Calculated properties

1. Mg2Ge2P3As in C2: B1WC computed E_gap 2.10 eV
2. Ti2WRu3Si3 in Amm2, on the lattice of Zr2WRu3Si3: r2SCAN meta-GGA density of states within about 0.2 eV of the Fermi energy 0.669 states/eV per atom
3. Sn2As2Se5 in P-3m1: rev-vdW-DF2 (remark: without LO-TO splitting) highest optical phonon frequency at Γ 208 cm-1
4. β-dicobalt diphosphate, ++− spin pattern: HSE06 hybrid DFT max. atomic spin moment ms 2.755 Bohr magnetons
5. ZnAlNSe in R3m: r2SCAN+SOC E_form -0.71 eV atom⁻¹
6. intermetallic FeNi6Zn in P4/mmm: GGA-PBEsol density of states within about 0.2 eV of the Fermi energy 0.788 states/eV per atom, spin polarisation in the vicinity of the Fermi level -48.82 %, max. atomic spin moment ms 2.707 Bohr magnetons, MCA energy (positive for easy-axis anisotropy) 0.002 meV atom⁻¹, magnetocrystalline anisotropy constant K (K > 0 for an easy axis) 0.031 MJ/m³, orbital moment of the most magnetic element 0.048 Bohr magnetons
7. SnTe2 in P-6m2: rev-vdW-DF2 E_form -0.06 eV atom⁻¹
8. post-perovskite diiron trioxide: HSE06 hybrid DFT magnetization M 2.00 μB/atom; vs experiment: Fe2O3 (γ, spinel, Fd-3m): saturation moment per atom 0.46 μB
9. intermetallic Co2Al in P6_3/mmc: EAM (force field) elastic modulus C44 23.30 GPa, ν (Hill average) 0.372, polycrystalline longitudinal elastic wave velocity vl 5.603 km s⁻¹, transverse wave speed cT in a polycrystalline solid 2.530 km s⁻¹, ΘD (elastic) 365.0 K
10. CsCl-type IrAl, +1.5% biaxial strain in (111), no Poisson relaxation: optB88-vdW density of states within about 0.2 eV of the Fermi energy 0.434 states/eV per atom, ΔE vs. the undeformed cell 9.579 meV atom⁻¹, mean in-plane stress (negative in compression) 6.914 GPa
11. antiperovskite Li3SeH, biaxially strained by -0.5% in the (111) plane: HSE06 hybrid DFT computed minimum vertical band gap 5.129 eV, ΔE vs. the undeformed cell 0.234 meV atom⁻¹, mean in-plane stress (negative in compression) -0.481 GPa
12. Lu2O3 in R-3c: M06-SX computed E_gap 5.87 eV; vs experiment: Lu2O3 (Ia-3): band gap 5.5 eV (optical edge)
13. BaAl2GeO6 in R-3: HSE06 hybrid DFT atomic volume 13.0 Å3/atom
14. niobium vanadium chromium nitride (NbV2CrN4) in Cmmm: DFT-LDA (remark: doubtful: it includes the strain energy of another functional's geometry) E_form -1.08 eV atom⁻¹
15. yttrium scandium indium nitride (YSc4InN6) in P3m1: GGA-PBEsol ΘD (elastic) 711.1 K
16. SnH7N3O3 in P2_1/c: DFT-LDA hole eff. mass (directional harmonic avg.) 2.786 m₀